Simulation summary

MgZn2O3 in I-4m2, +1% biaxial strain in the (110) plane
functional: GGA-PBEsol
remark: without LO-TO splitting
highest Γ-point phonon frequency: 579 cm⁻¹

C1 Lu2 in R-3m, in the Y2C lattice
functional: HSE
calculated band gap: 0.00 eV

ordered Sn2ZnS1.5Se1.5 in C2/m, under 4.5 GPa
functional: GGA-PBEsol
electronic DOS in a window of about ±0.4 eV centered on the Fermi energy: 0.198 states/eV per atom

AgCNSe in Pnnm, +2.4% biaxial strain in the (010) plane
functional: r²SCAN
calculated E_g^dir: 2.274 eV

As1 Ca2 I1 in P3m1
functional: GGA-PBEsol
average volume per atom: 33.3 Å³ per atom
experiment: As1 Ca2 I1 (R-3m): volume = 31.10 Å³/atom (diffraction)

Hf1 Mg1 O6 Sc2 in R-3
functional: r²SCAN
bulk modulus: 130 GPa

ordered YP0.8Sb0.2 in R-3m, biaxial ε_∥ = -4.5%, (10-10) plane
functional: GGA-PBEsol
electronic DOS in a window of about ±0.2 eV centered on the Fermi energy: 0.166 states/eV per atom
strain energy E_s: 51.03 meV atom⁻¹
avg. in-plane stress (+ = tension): -7.899 GPa

Hf1 Nb1 S8 Zr2 in I4/mmm
functional: AM05
calculated band gap: 0.00 eV

Al4 Cu1 Ir3 in Pmmm
functional: GGA-PBEsol
formation energy per atom: -0.76 eV per atom

Mg2NiO4 in Cmmm
functional: DFT-LDA
remark: doubtful
electron effective mass: 1.07 m_e

S4 Sc2 Sr1 in I422
functional: r²SCAN
formation energy per atom: -2.03 eV per atom

C2 Hf1 Nb3 P2 in P3m1
functional: MACE-MPA-0 (machine-learned potential)
formation energy per atom: -0.89 eV per atom

Ca1 N2 Zr1 in R-3m, P2/m ordered phase, 50% dissimilar pairs
functional: r²SCAN
average volume per atom: 13.3 Å³ per atom

Ir8 Si1 in I4/mmm
functional: r²SCAN
electronic DOS in a window of about ±0.2 eV centered on the Fermi energy: 1.103 states/eV per atom
Hill shear modulus: 118.3 GPa
Young's modulus E in the Hill approximation: 318.7 GPa
single-crystal elastic constant C11: 581.9 GPa
single-crystal elastic constant C12: 220.0 GPa
single-crystal elastic constant C13: 253.0 GPa

Mg1 Pb3 S4 in P4/mmm
functional: PBEsol+SOC
remark: doubtful: the gap is so narrow that the bands may be crossed or inverted
calculated band gap: 0.07 eV

Mg1 Pb2 S4 Sn1 in C2/m
functional: GGA-PBEsol
Hill shear modulus: 31.36 GPa
Young's modulus E in the Hill approximation: 80.35 GPa
ν_H: 0.281
polycrystalline longitudinal sound velocity: 4.098 km s⁻¹
polycrystalline transverse sound velocity: 2.262 km s⁻¹

Cl6 Cs2 Hg1 Pb1 in Fm-3m, -3.6% strain applied along the [111] axis
functional: HSE
average volume per atom: 33.2 Å³ per atom

Co3 H8 O12 P2 in P2_1/c
functional: TPSSh
calculated band gap: 3.20 eV

SnGe4Se3Te2 in I4mm
functional: r²SCAN
unit-cell edge length a: 4.148 angstrom
lattice parameter c: 30.09 angstrom
theoretical density: 5.780 g cm⁻³
mean distance to the closest neighbouring atom: 2.680 angstrom
smallest first-neighbour distance of germanium: 2.536 angstrom
maximum first-shell Ge–neighbour separation r_max: 3.373 angstrom

C6N4 in P21/c, +1.6% biaxial strain in the (010) plane
functional: HSE06+D3(BJ)
calculated E_g^dir: 3.064 eV

As1 Ga1 Rh5 in P4/mmm
functional: PET-OMat-S (machine-learned potential)
remark: without LO-TO splitting
highest Γ-point phonon frequency: 254 cm⁻¹

Al1 La1 S3 in R-3c, +3% strain applied along the [1-100] axis
functional: mBEEF
remark: doubtful: the cells may differ in a second way, such as a distortion that only some of them made, so their differences needn't come from the stated change
calculated band gap: 1.89 eV

Al2 Ir1 Mg4 Pt1 in P-6m2, biaxial ε_∥ = +2%, (0001) plane
functional: r²SCAN
remark: doubtful
strain energy E_s: 10.04 meV atom⁻¹

Ir4 Ni1 Pt1 in Pm
functional: r²SCAN
electronic DOS in a window of about ±0.4 eV centered on the Fermi energy: 1.247 states/eV per atom
spin polarization P close to the Fermi level: -11.71 %
largest atomic spin magnetic moment: 0.940 μ_B